Simulation summary

With B3PW91, we obtain for MgCN2 [R-3m] a volume per atom of 7 Å^3/atom. With r2SCAN+D3(BJ), we obtain for InGaS3 [Cmc21, #36] (uniaxial strain ε = -3% along [100]) a volume per atom of 22 Å^3/atom. Calculations on ordered Mg0.5Zn0.5 [Cmcm, #63] with DFT (PBEsol) yield a volume per atom of 18 Å^3/atom. Calculations on ReMoS3Te [P3m1, #156] (at 1.5 GPa) with r2SCAN+D3(BJ) yield a volume per atom of 19 Å^3/atom. With DFT (PBEsol), we obtain for SrPdCl4 [I4/mcm] a volume per atom of 25 Å^3/atom. Calculations on Sr2AsCl [R-3m, #166] (+3% equibiaxial strain in (0001)) with vdW-DF2 yield a volume per atom of 34 Å^3/atom. Calculations on cadmium selenide (CdSe) [R3m, #160] with hybrid DFT (HSE06) yield a volume per atom of 29 Å^3/atom. As measured, CdSe (P63mc) has a volume of 28.05 Å³/atom (diffraction). Calculations on TaZnBi [I4/mmm, #139] with HISS+SOC yield a volume per atom of 21 Å^3/atom. With DFT-LDA, we obtain for RhCu5 [P4/mmm, #123] a volume per atom of 11 Å^3/atom. With r2SCAN+rVV10, we obtain for r-boron nitride (uniaxial strain ε = +3% along [11-20]) a volume per atom of 9 Å^3/atom. When unstrained BN (F-43m) is measured, the volume is 5.91 Å³/atom (diffraction). Calculations on W5Nb3 [P-4m2, #115] with mBEEF yield a volume per atom of 16 Å^3/atom. Calculations on ordered Si0.125Ge0.875 [P-4m2, #115] (at 4 GPa) with GFN1-xTB (tight binding) yield a volume per atom of 23 Å^3/atom. With r2SCAN+D3(BJ), we obtain for aluminum monotelluride (AlTe) [R3m, #160] a volume per atom of 31 Å^3/atom. Calculations on Sn3Si7 [I-4m2] (-1% biaxial strain in the (001) plane) with DFT (PBEsol) yield a volume per atom of 24 Å^3/atom. With PET-MAD-S 1.6 (machine-learned potential), we obtain for GeSi5C5Sn [P3m1, #156] a volume per atom of 13 Å^3/atom. With DFT (r2SCAN), we obtain for CsInRuH6 [P312, #149] a volume per atom of 15 Å^3/atom. Calculations on ScPdCuZn [F-43m, #216] with mBEEF yield a volume per atom of 15 Å^3/atom. With DFT (r2SCAN), we obtain for Zn2Sn2As3Sb [C2, #5] a volume per atom of 27 Å^3/atom. Calculations on MgIn2GeO6 [R3] with DFT (r2SCAN) yield a volume per atom of 11 Å^3/atom. Calculations on magnesium oxide (MgO) [R3m, #160] with rigid-ion Morse (force field) yield a volume per atom of 12 Å^3/atom. Experimentally, MgO (Fm-3m) has a volume of 9.28 Å³/atom (77 K, diffraction). With DFT (PBEsol), we obtain for B5AlN4As2 [P3m1, #156] a volume per atom of 9 Å^3/atom. Calculations on Hf5Cd [P4/mmm, #123] (uniaxial strain ε = +1% along [100]) with SevenNet-l3i5 (machine-learned potential) yield a volume per atom of 22 Å^3/atom. Calculations on tetragonal strontium molybdate with DFT (PBEsol) yield a volume per atom of 14 Å^3/atom. In the lab, it shows a volume of 14.59 Å³/atom (diffraction). With hybrid DFT (HSE06), we obtain for Mg6ZnS2Se5 [R3m, #160] a volume per atom of 25 Å^3/atom. With DFT (PBEsol), we obtain for TiRh2Si [Fmmm] (remark: doubtful: it relaxed to a cell whose proportions differ from the given one's by over 8%) a volume per atom of 13 Å^3/atom. With hybrid DFT (HSE06), we obtain for GaAl3AsSb3 [P3m1] (+1.2% uniaxial strain along [0001]) a volume per atom of 28 Å^3/atom. With DFT (r2SCAN), we obtain for KAuC2 [P42/mmc, #131] (+2.4% equibiaxial strain in (001)) a volume per atom of 25 Å^3/atom. Calculations on SnSiSSe3 [Cm, #8] with rVV10 yield a volume per atom of 24 Å^3/atom. Calculations on In2SeS [Cm] (-2% uniaxial strain along [010]) with MACE-MPA-0+D3(BJ) (machine-learned potential) yield a volume per atom of 25 Å^3/atom. With DFT (r2SCAN), we obtain for Sc5FeSe6 [P-31m, #162] (remark: not the ground state) a volume per atom of 20 Å^3/atom. With AM05, we obtain for dicobalt boride (Co2B) [I4/mcm, #140] a volume per atom of 8 Å^3/atom. In experiments on Co2B (I4/mcm), the volume is 8.85 Å³/atom (diffraction). Calculations on In3AlPAs3 [Pmm2] (at 1 GPa) with hybrid DFT (HSE06) yield a volume per atom of 26 Å^3/atom.